Computed values

[HSE06@PBE] HfZrP2I2, sheet: computed band-gap energy = 2.55 eV
[DFT (PBEsol)] θ-aluminum(III) oxide, biaxial ε∥ = -3%, (001) plane: unit-cell parameter a = 11.46 Å, lattice constant b = 2.833 Å, c-axis length = 5.755 Å, ρ_calc = 3.740 g/cm³, average distance from each atom to its closest neighbor = 1.779 Å, distance from oxygen to the closest atom in its first coordination shell = 1.745 Å; vs experiment: Al2O3 (C2/m): a = 11.795, b = 2.91, c = 5.621 Å (powder, diffraction structure refinement, on the paper's own axes); unstrained Al2O3 (θ, C2/m): density 3600 kg/m³ (approximate value)
[DFT (PBEsol)] Sb3Se2 (P-421m), on the lattice of Au3Se2: electronic DOS in a window of about ±0.2 eV centered on the Fermi energy = 0.341 states/eV per atom
[r²SCAN+rVV10] BaPbTi2O6 (Pmm2), +1.6% biaxial strain in the (010) plane: computed smallest valence-to-conduction band gap at the same k-point = 2.549 eV
[DFT (LDA)] Ni5AuZn6 (Pmmm), biaxial ε∥ = +2%, (100) plane: electronic DOS in a window of about ±0.4 eV centered on the Fermi energy = 0.383 states/eV per atom, E_strained − E_unstrained = 3.245 meV atom⁻¹, average in-plane stress (tensile positive) = 1.719 GPa
[GFN1-xTB (tight binding)] Mo4SSe7 (Cm), -1.6% uniaxial strain along [010] (remark: doubtful: it relaxed to a cell whose proportions differ from the given one's by over 8%): atomic volume = 19.7 Å^3/atom
[DFT (PBE)] TiWRu3Ni3 (Pmm2): unit-cell parameter a = 3.695 Å, lattice constant b = 3.758 Å, c-axis length = 7.577 Å, ρ_calc = 11.22 g/cm³, average distance from each atom to its closest neighbor = 2.618 Å, distance from titanium to the closest atom in its first coordination shell = 2.635 Å
[DFT (PBEsol)] Sc4YN5 (I4/mmm): unit-cell parameter a = 3.232 Å, c-axis length = 22.74 Å, ρ_calc = 4.737 g/cm³, average distance from each atom to its closest neighbor = 2.213 Å
[hybrid DFT (HSE06)] TlAuS2 (P6_3/mmc): computed band-gap energy = 0.00 eV
[MACE-MPA-0 (machine-learned potential)] TiSnTe (P3m1) (remark: without LO-TO splitting): highest Γ-point phonon frequency = 255 cm^-1
[optB88-vdW] WMoAgAl5 (P4/mmm), +2.4% biaxial strain in the (100) plane: electronic DOS in a window of about ±0.2 eV centered on the Fermi energy = 0.224 states/eV per atom, E_strained − E_unstrained = 10.83 meV atom⁻¹, average in-plane stress (tensile positive) = 4.391 GPa
[DFT (PBEsol)] nitratine (nitrate of soda), (0001) biaxial strain, ε∥ = +1.5%, ε⊥ = 0: computed smallest valence-to-conduction band gap at the same k-point = 3.250 eV